DFT results

compound, space group, case, functional, remark, result, experiment
Mn4Fe4Pt, I4/mmm, -, PBEsol+DMFT, -, long-time d-shell moment in the paramagnet (maximum over sites) 1.794 μ_B; largest instantaneous d-shell magnetic moment 2.596 μ_B, -
TaNbP2, P3m1, -, PET-MAD-S 1.6 (machine-learned potential), -, V/N 19.4 Å³/atom, -
BaTiSe3, P3m1, "+3% shear, axes [0001] and [11-20]", GW (G0W0 from PBEsol), -, calculated lowest direct band-gap energy E_dir 1.355 eV, unstrained BaTiSe3 (P31c): band gap 0.2 eV (lowest absorption edge in polarised infrared transmission)
C7H9NO6S, P-1, under an applied pressure of 0.5 GPa, r2SCAN+D3(BJ), without LO-TO splitting, highest phonon wavenumber at q = 0 (without LO–TO splitting) 3238 cm-1, -
LiVPtHg, F-43m, constrained to the LiVPtZn lattice, TM, -, calculated energy band gap 0.62 eV, -
CrTiSiC3, P3m1, -, r2SCAN, -, incompressibility 188 GPa, -
ZrMo3Se2Te6, P3m1, -, vdW-DF2, -, V/N 29.3 Å³/atom, -
SrGaTaO5, C2/c, -, MACE-MPA-0 (machine-learned potential), -, incompressibility 106 GPa, -
Pb3CdS2Se2, R3m, "biaxial ε∥ = -1.5%, (11-20) plane", evGW0@r2SCAN, -, calculated lowest direct band-gap energy E_dir 0.942 eV, -
NaCuIn2Se4, Aem2, -, PBEsol, -, V/N 27.1 Å³/atom, -
SrMoO3, Imma, +1.6% biaxial strain in the (001) plane, HSE06, -, V/N 12.5 Å³/atom, -
In2F3, C2/m, -, r2SCAN, -, median of the optical transition energies 4.639 eV, -